DFT results

formula	symmetry	system	method	remark	result	expt.
BaMoP2O8	C2/m, monoclinic	-	r2SCAN	-	heat of formation -2.6 eV atom⁻¹	-
Ga8Cu7TlO16(120) surface	P1, triclinic	-	r2SCAN	perhaps lowered by a distortion	surface energy σ 0.7 J/m²	-
CuSrBaSi(0001) surface	R3m, rhombohedral	-	r2SCAN	-	surface energy σ 0.3 J/m²	-
RuVP2(110) surface	Pmc2_1, orthorhombic	-	RPBE	-	RPBE-calculated hydrogen adsorption energy ΔE_H* -0.342 eV	-
Au3Ag2Ba(100) surface	Cmcm, orthorhombic	-	r2SCAN	-	surface energy σ 0.7 J/m²	-
CdAg2SiTe4	I-4, tetragonal	-	DD-RSH-CAM with spin-orbit coupling	-	theoretical minimum direct energy gap less the fundamental gap with the dielectric-dependent range-separated hybrid DD-RSH-CAM 0.00 eV	-
lead orthogermanate	P4_2/mbc, tetragonal	neutral O vacancy, oxygen-rich environment	r2SCAN+rVV10	-	ΔE_f 3.6 eV	-
Fe2Lu	P6_3/mmc, hexagonal	-	r2SCAN	-	largest local moment 2.55 μ_B; μ_0M_s 0.94 T; magnitude of the spin polarization at the Fermi level 63 %; energy by which FM order is favored over the best competing order 28 meV per magnetic atom	Fe2Lu (Fd-3m): ordered moment 1.69 μB (polycrystal, for Fe, 4.2 K, 57Fe spin-echo NMR), saturation moment per atom 0.99 μB (4.2 K, saturation magnetization)
MoVKO6	Pnma, orthorhombic	pair: Mo V	a learned potential, in random cells that it relaxed and DFT didn't	-	chemical ordering energy from an ML potential on its own optimized structures, without DFT reoptimization 15 meV/atom	-
ZnSiAsP	I2_12_12_1, orthorhombic	-	HSE06	-	theoretical band-gap energy 1.8 eV	-
PbTiO4	P2/c	(010) surface	r2SCAN	-	surface energy σ 0.9 J/m²	-
2H-stannic sulfide	P-3m1, trigonal	-	vdW-DF-cx	-	mean atomic volume 23 Å³/atom	-